Computed values

formula & symmetry & system & theory & remark & result & observed \\
\hline
rocksalt sodium bromide & Fm-3m, No. 225 & (111) in-plane biaxial strain of +1% & r2SCAN meta-GGA & - & strain energy 0.599 meV/atom; mean in-plane normal stress in the tension-positive convention 0.426 GPa & - \\
β-silver iodide & P6_3mc, No. 186 & - & GFN1-xTB (tight binding) & without LO-TO splitting & highest phonon wavenumber at q = 0 (without LO–TO splitting) 144 cm^-1 & AgI (P63mc): highest zone-centre phonon 112 cm⁻¹ (nanostructure, Raman scattering) \\